rock-salt SrO, ε_biax = -1.6% in the (001) plane; GGA-PBEsol (remark: without LO-TO splitting); highest phonon wavenumber at q = 0 (without LO–TO splitting) 242 cm^-1; vs experiment: unstrained SrO (Fm-3m): highest zone-centre phonon = 224 cm⁻¹
Bi4 Se1 Te5 (R-3m); DFT-LDA; min. optical phonon freq. at Γ (imag. as negative) 20.37 cm^-1
Cu1 Pd2 Sn1 (P4/mmm); r²SCAN-L; mean density of states in a window of roughly ±0.2 eV centred on EF 0.418 states/eV per atom; average band velocity magnitude at EF 6.547 10⁵ m/s
Hf1 Te6 Ti2 (P-31m), ε_biax = -3% in the (0001) plane; r²SCAN+D3(BJ); min. optical phonon freq. at Γ (imag. as negative) 72.55 cm^-1
Ti3MoAl4 (C2/m); r²SCAN+SOC; theoretical bandgap 0.00 eV
Be1 S3 Zn2 (Imm2); GGA-PBEsol; electron band mass 0.23 mₑ
β-cristobalite SiO2 (I-42d), uniaxial strain ε = -2% along [110]; r²SCAN; min. optical phonon freq. at Γ (imag. as negative) 146.3 cm^-1; lattice contribution to the thermal conductivity normal to the c axis at room temperature 14.71 W m⁻¹ K⁻¹; vs experiment: unstrained SiO2 (P3121): thermal conductivity = 6.21 W/(m K) (single crystal, in the basal plane, 300 K, TPRC recommended value from compiled measurements)
AsP (P-3m1), at 6 GPa; rVV10; min. optical phonon freq. at Γ (imag. as negative) 56.70 cm^-1
Nb1 V5 (P-3m1); TM; mean density of states in a window of roughly ±0.2 eV centred on EF 1.640 states/eV per atom
wurtzite-derived Mg2SbN3; PET-OMAD-S (machine-learned potential); Hill-averaged shear modulus GH 58.99 GPa; VRH-averaged elastic modulus E 151.8 GPa; Hill-averaged Poisson ratio 0.287; longitudinal acoustic velocity (polycrystalline average) 6.748 km s⁻¹; shear sound speed (polycrystalline) 3.690 km s⁻¹; θD from the mean sound velocity 513.6 K
Bi1 Cs2 Li4 Sb1 (Pmm2); r²SCAN; volume 32.9 Å³ per atom
LiNbO3-type MgSiO3, under an applied pressure of 1.5 GPa; r²SCAN (remark: without LO-TO splitting); highest phonon wavenumber at q = 0 (without LO–TO splitting) 866 cm^-1; vs experiment: MgSiO3 (R-3) at ambient pressure: highest zone-centre phonon = 802 cm⁻¹ (powder, 293 K, Raman spectroscopy)
Ba4 Cu1 Zn1 (P4/mmm); rVV10; volume 40.9 Å³ per atom
Ag4 Sc1 Ti3 (I4mm), same cell size and shape as Zr3ScAg4; AM05; mean density of states in a window of roughly ±0.2 eV centred on EF 0.816 states/eV per atom
TaAgCu2 (P4/mmm); GGA-PBEsol; min. optical phonon freq. at Γ (imag. as negative) 94.50 cm^-1; ρph(300 K) in the ab plane 19.23 uOhm cm; ρph(300 K) along c 41.20 uOhm cm; e-ph coupling constant 0.677; electron mean free path at room temperature 4.234 nm
Cu2 Hf1 Zr1 (P4mm); r²SCAN; ρph(300 K) in the ab plane 17.30 uOhm cm; ρph(300 K) along c 26.29 uOhm cm; e-ph coupling constant 0.380; electron mean free path at room temperature 6.186 nm
Ba1 Cu2 P2 (I4/mmm); GGA-PBEsol; formation enthalpy -0.59 eV/atom
Ge1 Si1 (P-3m1); DFT-LDA; formation enthalpy 0.03 eV/atom
ZrVS3Se (P3m1); SCAN+rVV10; formation enthalpy -1.34 eV/atom
Au1 Cu1 O4 Pb2 (P4/mmm); HSE; volume 15.3 Å³ per atom
HfAl2Mn3 (P4/mmm), +3.6% shear strain between [100] and [001]; PBEsol+DMFT; theoretical bandgap 0.00 eV
CuGaAl (P4/nmm); HSE (remark: doubtful: it includes the strain energy of another functional's geometry); formation enthalpy -0.12 eV/atom
GeSiO4 (Cmmm), -2% biaxial strain in the (001) plane; rigid-ion Morse (force field); strain energy per atom 11.38 meV per atom; mean biaxial stress (tension positive) -10.72 GPa
Hf2 N6 V1 Zr3 (P-62m); DFT-LDA; magnetic moment 0.00 μB/atom